| compound | space group | case | functional | remark | result | expt. |
|---|---|---|---|---|---|---|
| Pb2ZrSnO6 | P4/mmm | P = 8 GPa | GLLB-SC | - | theoretical band gap 4.6 eV | - |
| Bi8Se3S | P3m1 | - | PET-OMAD-S (machine-learned potential) | - | elastic constant C44 15.93 GPa; Poisson's ratio νH in the Hill approximation 0.361; longitudinal sound speed in the polycrystalline material 2.674 km/s; polycrystalline transverse sound velocity 1.246 km/s; Debye temperature from elastic wave velocities 134.8 K | - |
| chalcopyrite copper indium diselenide | I-42d | - | WC | - | atomic volume 25 A^3/atom | volume = 24.29 Å³/atom (diffraction) |
| CrTiNbN3 | P3m1 | ε_biax = +1% in the (11-20) plane | PBEsol | - | length of lattice vector a 3.023 Å; c 7.296 Å; ρ_calc 6.809 g cm⁻³; average nearest-neighbor distance ⟨dNN⟩ 2.089 Å; shortest N–X distance (X in the first shell) 2.054 Å; longest center-to-vertex distance in the N coordination polyhedron 2.206 Å | - |
| RuCoAl2 | P4/mmm | +2% strain along [110], no Poisson relaxation | PET-OMat-S (machine-learned potential) | - | energy relative to the unstrained structure 4.651 meV atom⁻¹; σ (uniaxial, tension positive) 5.722 GPa | - |
| 3R-molybdenum diselenide | - | ε_biax = -3% in the (0001) plane | LDA | without LO-TO splitting | ω_max(Γ) 360 1/cm | MoSe2 (monolayer, P63/mmc): highest zone-centre phonon = 355.1 cm⁻¹ (monolayer, 4 K, near-resonant Raman) |
| ThNiPb | P-62m | - | PET-OMat-S (machine-learned potential) | - | elastic constant C44 35.52 GPa; Poisson's ratio νH in the Hill approximation 0.352; longitudinal sound speed in the polycrystalline material 3.314 km/s; polycrystalline transverse sound velocity 1.583 km/s; Debye temperature from elastic wave velocities 186.8 K | - |
| Ga2PAs | Pm | Pm order with 56% unlike pairs | LDA | - | atomic volume 21 A^3/atom | - |
| ordered WSe0.25Te1.75 | P3m1 | ε_biax = -2% in the (0001) plane | rev-vdW-DF2 | - | atomic volume 24 A^3/atom | - |
| CoAl3 | P4/mmm | ε_[100] = -1.2%, uniaxial | PET-OMat-S (machine-learned potential) | - | atomic volume 14 A^3/atom | - |
| YSi2NbO8 | I-4 | ε_biax = -1.2% in the (001) plane | SevenNet-l3i5 (machine-learned potential) | - | atomic volume 10 A^3/atom | - |
| Ag2CoSn | F-43m | - | PBEsol | - | heat of formation 0.2 eV per atom | - |